DFT results

formula & space group & functional & cell volume per atom [Å3/atom] & lab value \\
\hline
VAgCs$_{2}$S$_{4}$ & Fddd, No. 70 & r²SCAN+rVV10 & 30 & volume = 30.87 Å³/atom (diffraction) \\
CoSeO4·H2O & C2/c & r²SCAN+U & 11 & - \\
niobium dioxyfluoride & Cc, No. 9 & DFT-r2SCAN & 15 & - \\
MnMgO$_{4}$ & C222$_{1}$, No. 20 & r²SCAN+U & 12 & - \\
trechmannite (AgAsS$_{2}$) & - & DFT-r2SCAN & 22 & volume = 21.44 Å³/atom (diffraction) \\
AlZnAg$_{2}$F$_{7}$ & Imma, No. 74 & DFT-r2SCAN & 13 & - \\
Zn2SnSiN4 & Pmn21 & DFT-r2SCAN & 12 & - \\
ThRu4P12 & Im-3 & DFT-r2SCAN & 15 & - \\
Sr5Ag2O8 & I4/mmm & DFT-r2SCAN & 15 & - \\
In15SnO24 & C2 & DFT-r2SCAN & 13 & - \\
aeschynite-type WCrYO$_{6}$ & - & r²SCAN+U & 11 & - \\
NiAg$_{2}$F$_{6}$ & P4$_{2}$/mnm, No. 136 & r²SCAN+U & 13 & - \\